First-principles data

- Ru2Ge3 [P-4c2], Ag substituting for Ru (site 1 of 3), 6.25% Ag: r2SCAN computed largest energy gap near the Fermi level 0.219 eV, computed occupied-unoccupied gap 0.000 eV [experimental value: undoped Ru2Ge3 (tetragonal (high-temperature), P-4c2): band gap = 0.34 eV (high-temperature phase, from resistivity, resistivity vs temperature)]
- Hf2VSnS8 [P2/m, monoclinic], neutral vacant S site (next to 1 Hf and 2 V), 36-site supercell: r2SCANh computed largest energy gap near the Fermi level 1.080 eV, computed occupied-unoccupied gap 1.080 eV, net spin magnetisation per cell 5 μ_B, largest single-site spin moment (m_max) 2.072 μ_B
- rhombohedral Ba2BiTaO6, neutral vacant Bi site, 40-site supercell: r2SCAN+D3(BJ)-ATM computed largest energy gap near the Fermi level 2.723 eV, computed occupied-unoccupied gap 0.000 eV [experimental value: Ba2BiTaO6 (R-3): band gap = 3.2 eV (film, 40 nm, optical absorption)]
- Pb2CoWO6 [C2/m]: EV93 (remark: not the ground state; doubtful) computed largest energy gap near the Fermi level 1.034 eV
- tetragonal SrHfO3 [I4/mcm, tetragonal], Na substituting for Sr, 1-in-6 replacement: HSE06 computed largest energy gap near the Fermi level 5.294 eV, computed occupied-unoccupied gap 0.000 eV, net spin magnetisation per cell 0.996 μ_B, largest single-site spin moment (m_max) 0.107 μ_B [experimental value: undoped SrHfO3 (cubic perovskite, Pm-3m): band gap = 6.1 eV]
- orthorhombic perovskite BaTiO3, Cr substituting for Ti, 1-in-8 replacement: r2SCAN+rVV10 computed largest energy gap near the Fermi level 1.065 eV, computed occupied-unoccupied gap 0.567 eV [experimental value: undoped BaTiO3 (tetragonal, P4mm): band gap = 3.3 eV]
- hexagonal perovskite BaNiO3, Ti substituting for Ni, 1-in-6 replacement: HISS computed largest energy gap near the Fermi level 3.799 eV, computed occupied-unoccupied gap 3.799 eV
- MgPb3Sn2Te6 [P-1, triclinic], Sb substituting for Te (next to 3 Pb and 3 Sn), 1-in-18 replacement: HSE06 computed largest energy gap near the Fermi level 0.741 eV, computed occupied-unoccupied gap 0.000 eV
- Hf2N2Se [Immm], Bi substituting for Se, 1 in 5: r2SCAN+D3(BJ) (remark: doubtful) computed largest energy gap near the Fermi level 0.916 eV
- CaCdI4 [C2/m, monoclinic], Te substituting for I (next to 1 Ca and 2 Cd), 1-in-24 replacement: r2SCAN+D3(BJ) computed largest energy gap near the Fermi level 1.731 eV, computed occupied-unoccupied gap 0.693 eV
- MgZrTiO5 [Cmc21, orthorhombic], Sb substituting for Ti, 1-in-6 replacement: HSE06 computed largest energy gap near the Fermi level 3.220 eV, computed occupied-unoccupied gap 1.171 eV, net spin magnetisation per cell 1 μ_B, largest single-site spin moment (m_max) 0.179 μ_B
- Zn2SnSiN4 [I-4, tetragonal], neutral antisite Sn on the Zn sublattice (site 1 of 2), 40-site supercell: BLYP+D3 computed largest energy gap near the Fermi level 1.531 eV, computed occupied-unoccupied gap 0.183 eV
- CdZn5S5Se [Cm, monoclinic], neutral antisite Se on the S sublattice (site 3 of 5), 36-site supercell: mBJ computed largest energy gap near the Fermi level 2.836 eV, computed occupied-unoccupied gap 2.836 eV
- Ge2VF8 [C2/m, monoclinic], neutral vacant F site (next to 1 Ge and 1 V), 33-site supercell: DD-RSH-CAM (remark: doubtful) computed largest energy gap near the Fermi level 3.094 eV
- ZnTe [P6422], Se substituting for Te, 1 in 12: DD-r2SCANH computed largest energy gap near the Fermi level 1.372 eV, computed occupied-unoccupied gap 1.372 eV [experimental value: undoped ZnTe (F-43m): band gap = 2.26 eV (298 K)]
- chalcopyrite AgAlSe2, O substituting for Se, 1-in-16 replacement: HISS computed largest energy gap near the Fermi level 2.724 eV, computed occupied-unoccupied gap 2.724 eV [experimental value: undoped AgAlSe2 (chalcopyrite, I-42d): band gap = 2.55 eV]
- wurtzite-stannite Cu2CdSiS4, Sb substituting for Si, 1-in-4 replacement: r2SCAN0 (remark: doubtful) computed largest energy gap near the Fermi level 1.605 eV [experimental value: undoped Cu2CdSiS4 (wurtz-stannite, Pmn21): band gap = 2.45 eV (300 K, indirect)]
- Sb2Se2Te [R3m], S substituting for Se (6-fold site), 1 in 14: HSE06+D3(BJ) computed largest energy gap near the Fermi level 0.613 eV, computed occupied-unoccupied gap 0.613 eV
- Mg2TiO4 [Pbam, orthorhombic], vanadium substituting for Ti, 1-in-4 replacement: r2SCAN+D3(BJ) computed largest energy gap near the Fermi level 1.261 eV, computed occupied-unoccupied gap 0.794 eV
- PtS [P42/mmc, tetragonal], Sn substituting for Pt, 1-in-16 replacement: HSE06 computed largest energy gap near the Fermi level 0.313 eV, computed occupied-unoccupied gap 0.277 eV [experimental value: undoped PtS (tetragonal, B17, P42/mmc): optical gap = 0.8 eV (polycrystal)]
- HgZn3Se3Te [Pm, monoclinic], S substituting for Se (next to 1 Hg and 3 Zn), x_S = 8.33%: LDA computed largest energy gap near the Fermi level 0.253 eV, computed occupied-unoccupied gap 0.253 eV
- RaI4 [P-1], Br substituting for I (site 2 of 4), 1 in 24: sX-LDA computed largest energy gap near the Fermi level 1.939 eV, computed occupied-unoccupied gap 1.939 eV
- MnHfAs2O8 [I-4m2, tetragonal], neutral antisite Mn on the As sublattice (site 2 of 2), 36-site supercell: M05-2X (remark: not the ground state; doubtful) computed largest energy gap near the Fermi level 5.009 eV
- stannite-type Cu2CdGeTe4, Y substituting for Cd, 1-in-4 replacement: HSE06 (remark: doubtful) computed largest energy gap near the Fermi level 0.481 eV, net spin magnetisation per cell 0.250 μ_B, largest single-site spin moment (m_max) 0.042 μ_B
- InGa7Te2Se6 [P1, triclinic], neutral antisite Se on the Te sublattice (next to 1 Ga and 2 In), 32-site supercell: HSE06+D3(BJ) computed largest energy gap near the Fermi level 1.035 eV, computed occupied-unoccupied gap 1.035 eV
- kagome-staircase Ni3V2O8, Zn substituting for vanadium, 1-in-4 replacement: HSEsol computed largest energy gap near the Fermi level 0.808 eV, computed occupied-unoccupied gap 0.808 eV, net spin magnetisation per cell 9 μ_B, largest single-site spin moment (m_max) 1.690 μ_B [experimental value: undoped Ni3V2O8 (Kagome staircase, Cmce): band gap = 2.29 eV (single crystal, 300 K, optical absorption)]
- CsSrF3 [P4/mbm, tetragonal], neutral native Cs interstitial, 30-site supercell: r2SCAN0 computed largest energy gap near the Fermi level 7.926 eV, computed occupied-unoccupied gap 0.000 eV
- Zn8S3Se2Te3 [Pm, monoclinic]: HSEsol computed largest energy gap near the Fermi level 1.753 eV, computed occupied-unoccupied gap 1.753 eV
- wurtz-stannite MgCu2SiSe4, Ca substituting for Mg, 1-in-8 replacement: M08-SO computed largest energy gap near the Fermi level 4.318 eV, computed occupied-unoccupied gap 4.318 eV
- K4H3F [I4/mmm, tetragonal], neutral vacant H site (site 2 of 2), 32-site supercell: RS-DDH computed largest energy gap near the Fermi level 2.900 eV, computed occupied-unoccupied gap 2.438 eV, net spin magnetisation per cell 1 μ_B, largest single-site spin moment (m_max) 0.015 μ_B
- MgSc6SnN8 [P-42m, tetragonal]: GW (G₀W₀@r2SCAN) computed largest energy gap near the Fermi level 2.951 eV, computed occupied-unoccupied gap 2.951 eV
- cubic perovskite TlMnCl3 [Pm-3m], In substituting for Mn, 1 in 6: r2SCAN+rVV10 computed largest energy gap near the Fermi level 0.517 eV, computed occupied-unoccupied gap 0.064 eV